First-principles data

Ag3Cu3Ni2 (#187)
functional: GGA-PBEsol
remark: doubtful: it includes the strain energy of another functional's geometry
formation energy: 0.3 eV/atom

HfO8Zr3 (#115)
functional: GGA-PBE
formation energy: -3.5 eV/atom

tripotassium hexafluorocobaltate (K3CoF6) (#225), ε_biax = +4.5% in the (001) plane, all other strains zero
functional: rSCAN
max. atomic spin moment m_s: 3.239 μB

Mg2TiGeO6 (R3), +0.8% biaxial strain in the (0001) plane
functional: GGA-PBE
(0001) out-of-plane strain: -0.486 %

FeLiS2 (#12)
functional: GGA-PBEsol
a: 5.835 Å
b-axis length: 3.382 Å
lattice parameter c: 5.575 Å
D_calc: 3.830 g/cm3
mean nearest-neighbour distance: 2.334 Å
angle between the a and c axes of the conventional cell: 90.10 deg

NbO2 (I41/a), -0.8% uniaxial strain along [001]
functional: r²SCAN
mean ε_trans: 0.272 %

MgO4Zn3 (#115), +1.5% strain applied along the [110] axis
functional: GGA-PBEsol
theoretical smallest valence-to-conduction band gap at the same k-point: 1.123 eV
lab value: MgO4Zn3 (alloy, P63mc): band gap 3.83 eV (film, optical absorption)

B2GaN2P (#156)
functional: HSE06@PBE
theoretical energy band gap: 1.4 eV

3C-carborundum (#216), +1.5% strain applied along the [110] axis
functional: LDA
theoretical energy band gap: 1.2 eV
lab value: unstrained SiC (cubic 3C zincblende, F-43m): band gap 2.4 eV

Al3Ga2InN6 (#156), ε_biax = -0.8% in the (10-10) plane
functional: PBE0
theoretical smallest valence-to-conduction band gap at the same k-point: 3.165 eV

Ge5C3 (P-43m)
functional: r2SCAN+D3(BJ)
theoretical energy band gap: 0.0 eV

HfTiO4 (P-4m2)
functional: GGA-PBE
remark: doubtful: it includes the strain energy of another functional's geometry
formation energy: -3.1 eV/atom
lab value: HfTiO4 (orthorhombic alpha-PbO2 type, disordered, Pbcn): formation enthalpy -2034 kJ/mol (powder, 298 K, oxide-melt solution calorimetry with tabulated oxide enthalpies)

CoFe3NiPt (#156), ε_biax = -2.25% in the (0001) plane
functional: r²SCAN
magnetic moment: 1.8 μB/atom

O6TiZn2Zr (#148), R-3-type order, 100% pairs of dissimilar atoms
functional: LDA
remark: doubtful: it includes the strain energy of another functional's geometry
energy per atom referenced to the R3 atomic arrangement: 5.974 meV atom⁻¹

löllingite (iron diarsenide), fixed RuAs2 cell
functional: PET-MAD-S 1.6 (machine-learned potential)
arithmetic mean of the Voigt and Reuss shear moduli: 96.24 GPa
Young's modulus (Voigt–Reuss–Hill average): 217.1 GPa
Poisson's ratio from the Hill-averaged bulk and shear moduli: 0.128
longitudinal wave velocity of the polycrystalline aggregate: 5.790 km/s
v_t (polycrystal): 3.782 km/s
θ_D from the mean sound velocity: 480.7 K
lab value: unstrained FeAs2 (Pnnm): Debye temperature 510 K (single crystal, calorimetric, specific heat)

RuMn3Te8 (R-3)
functional: r²SCAN
magnetic moment: 0.7 μB/atom